Calculated properties

Compound	Symmetry	System	Method	Calculated bandgap energy [eV]	measured
orthorhombic scandium zinc antimonide (Sc$_{2}$ZnSb)	Amm2, no. 38	fixed Y$_{2}$ZnSb cell	HISS+SOC	0.00	-
trigonal Se	-	+1.6% biaxial strain in (11$\bar{2}$0), no Poisson relaxation	r2SCAN+rVV10	0.94	unstrained Se (P3121): band gap 1.8 eV (0 K)
rhombohedral C$_{5}$P$_{4}$	R3c, no. 161	at a pressure of 0.5 GPa	OFR2	2.46	-
trigonal Cd$_{5}$MgSe$_{4}$Te$_{2}$	P3m1, no. 156	-	r2SCAN+rVV10	0.66	-
ZrPt2S2Te4	P3m1	-	HSE06	0.00	-
BaBeGeO4	Cm	-	HSE06	5.80	-
marcasite FeTe$_{2}$	-	-	HSE06	1.12	band gap 0.35 eV (electrical transport)
MgSO4	Pmn21	-	r2SCANh	7.66	-
rhombohedral intermetallic YNiGa$_{2}$	R$\bar{3}$m, no. 166	fixed YNiSi$_{2}$ cell	HSE12	0.00	-
rhombohedral Al$_{4}$C$_{3}$	R$\bar{3}$m, no. 166	uniaxial strain ε = -1% along [1$\bar{1}$00]	DSH	2.21	unstrained Al4C3 (R-3m): band gap 2.3 eV (single crystal, optical absorption)
monoclinic cesium gold copper arsenide (Cs$_{4}$AuCuAs$_{2}$)	C2/m, no. 12	-	HSE06	1.57	-
orthorhombic rubidium tantalum oxide (RbTaO$_{3}$)	Cmmm, no. 65	-	B3LYP	3.95	-